Simulation summary

IrLa in P6$_3$/mmc
functional: HSE06
cell volume per atom: 24.9 Å^3/atom

BaMgO$_8$W$_2$ in I$\bar{4}$m2
functional: PBEsol
enthalpy of formation: -2.37 eV atom⁻¹

Te2AsPSe in C2/m
functional: r2SCAN+D3(BJ)
remark: doubtful
m$_h$* (harmonic average over directions): 0.248 m_e

Ba$_2$CaTe$_3$ in P$\bar{3}$m1
functional: PBEsol
electron effective mass: 0.34 m_e

CdMg$_3$STe$_3$ in R3m, using the Mg$_3$ZnSTe$_3$ cell parameters
functional: r2SCAN
mean nearest-neighbor separation: 2.576 Å
mean distance d$_{avg}$ of the 4 nearest atoms from the Cd site: 2.729 Å

Al$_2$In$_5$P$_7$ in R3m
functional: PBEsol
bulk modulus B$_0$: 72 GPa

HfPd$_2$V$_2$ in Cmcm
functional: BLYP
remark: doubtful: it includes the strain energy of another functional's geometry
energy relative to the composition-weighted average of V$_3$Pd$_2$ and Hf$_3$Pd$_2$ in their I4/mmm forms: 17.44 meV atom⁻¹

AlAs$_4$In$_3$ in Pm
functional: HSE06
computed E$_g$: 0.87 eV

Sc$_2$Zn in I4/mmm
functional: PET-OMAD-S (machine-learned potential)
bulk modulus B$_0$: 64 GPa

NaLiSO$_4$ (lithium sodium sulfate) in I$\bar{4}$, using the NaLiSeO$_4$ cell parameters
functional: HSE06
computed E$_g$: 6.94 eV

S$_6$Sn$_3$Te$_2$Zr in P3m1
functional: optPBE-vdW
DOS within ~0.4 eV of E$_F$: 0.251 states/eV per atom

CoI3 in R-3, at 3 GPa
functional: r2SCAN+rVV10
a-axis length: 6.496 Å
lattice parameter c: 18.31 Å
density: 6.548 g cm⁻³
mean nearest-neighbor separation: 2.562 Å
d$_{min}$(I–first shell): 2.562 Å
maximum first-shell bond length around iodine: 2.569 Å

TaTiW$_3$ in I4mm
functional: LDA
cell volume per atom: 15.6 Å^3/atom

AuCaSbSr in F$\bar{4}$3m
functional: PBEsol
minimum optical phonon frequency ω$_{min}$ at the Γ point (imaginary modes negative): 44.91 1/cm

rock salt strontium oxide in Fm$\bar{3}$m, at p = 16 GPa
functional: AM05
remark: doubtful
m$_h$* (harmonic average over directions): 0.923 m_e

NbPt3 in Pm-3m
functional: PBEsol
DOS within ~0.2 eV of E$_F$: 1.340 states/eV per atom
average band velocity magnitude at E$_F$: 2.407 10⁵ m/s

YHfIr2 in P4/mmm
functional: HSEsol
cell volume per atom: 18.2 Å^3/atom

Si$_2$TiV in P2/m
functional: PET-OMAD-S (machine-learned potential)
polycrystalline shear modulus in the Voigt-Reuss-Hill approximation: 56.13 GPa
VRH-averaged elastic modulus E: 150.0 GPa
Poisson's ratio (Voigt–Reuss–Hill average): 0.336
longitudinal wave velocity of the polycrystalline aggregate: 6.887 km/s
speed of sound (shear waves, polycrystal): 3.421 km/s
Θ$_D$ (elastic): 481.0 K

F$_2$K in I4/mmm
functional: vdW-DF3-opt2
remark: doubtful: the average over energy may be far from the value at the Fermi level itself, and can even change the other way
DOS within ~0.4 eV of E$_F$: 0.898 states/eV per atom

MoTa$_2$W$_4$ in R$\bar{3}$m, uniaxially strained by +0.8% along [0001]
functional: EAM (force field)
minimum optical phonon frequency ω$_{min}$ at the Γ point (imaginary modes negative): 114.2 1/cm

TlScF6 in R-3, at 20 GPa
functional: MACE-MPA-0 (machine-learned potential)
cell volume per atom: 11.6 Å^3/atom

Ga$_3$InO$_8$Zn$_2$ in R$\bar{3}$m
functional: r2SCAN+D4
cell volume per atom: 10.8 Å^3/atom

AuLi$_3$ in Fm$\bar{3}$m
functional: rMS-RPBEl
cell volume per atom: 15.8 Å^3/atom
measured: volume 15.64 Å³/atom (diffraction)

AlNiP in F$\bar{4}$3m
functional: LDA
second-order elastic constant C$_{44}$: 77.88 GPa
Poisson's ratio (Voigt–Reuss–Hill average): 0.353
longitudinal wave velocity of the polycrystalline aggregate: 6.752 km/s
speed of sound (shear waves, polycrystal): 3.218 km/s
Θ$_D$ (elastic): 459.3 K

BaCaAu2Ag2 in C2/m
functional: r2SCAN
cell volume per atom: 25.7 Å^3/atom

BaPdAlSi2 in #107
functional: PBEsol
bulk modulus B$_0$: 82 GPa

Cd$_2$Mg$_2$S$_3$Se in R3m
functional: r2SCAN
remark: without LO-TO splitting
highest phonon wavenumber at q = 0 (without LO–TO splitting): 375 1/cm

HgTe$_2$Zn in R3m
functional: r2SCAN+D3(BJ)-ATM
computed direct band gap: 0.300 eV

Ag$_2$PbSiTe$_4$ in I$\bar{4}$2m, using the Ag$_2$CdSiTe$_4$ cell parameters
functional: HSE06
computed direct band gap: 1.394 eV

CaPbSe$_2$ in R$\bar{3}$m
functional: PBEsol
computed direct band gap: 1.272 eV

Cd$_3$S$_4$TeZn$_2$ in Imm2
functional: Stillinger-Weber (force field)
Θ$_D$ (elastic): 303.0 K

As$_4$CdGa$_2$Ge in I$\bar{4}$2m
functional: r2SCAN
electron effective mass: 0.03 m_e